[r2SCAN+rVV10] Tl2HgSnS4 (I-42m): calculated E_g^dir = 1.22 eV
[HSE] KV(SO4)2 (R-3): calculated E_g^dir = 3.49 eV
[r²SCAN] Ba2AlSbO6 (Fm-3m): calculated E_g^dir = 2.30 eV
[HSEsol] TmAgTe2 (R-3m) (remark: 4f levels left out): calculated E_g^dir = 2.40 eV
[HSE] Cs2RbAg3P2 (R-3m): calculated E_g^dir = 2.18 eV
[HSE] NaYCl4 (P-1): calculated E_g^dir = 5.88 eV
[HSE] LiSrBi (Pnma): calculated E_g^dir = 1.08 eV
[HSE] CsCl-type CsAu: calculated E_g^dir = 1.82 eV
[HSE] K2BaAs2 (P42/mnm): calculated E_g^dir = 0.77 eV
[HSE] KNiIO6 (P312): calculated E_g^dir = 3.29 eV
[HSE06+D3] KPd3O5 (Cm): calculated E_g^dir = 1.60 eV, crystal density = 4.95 g/cm³, ΔE vs. competing phases = 203 meV per atom
[HSE] rocksalt LiCl (Fm-3m): calculated E_g^dir = 7.78 eV; vs observed: optical gap = 8.6 eV (lowest absorption peak)
[HSE] Sr3W2O8F2 (P-1): calculated E_g^dir = 6.14 eV
[HSE] AgAu2SI (P4/nmm): calculated E_g^dir = 1.11 eV
[HSE] AuI2Br (P21/c): calculated E_g^dir = 1.40 eV
[HSE] Cs2HgCdCl6 (Fm-3m): calculated E_g^dir = 1.74 eV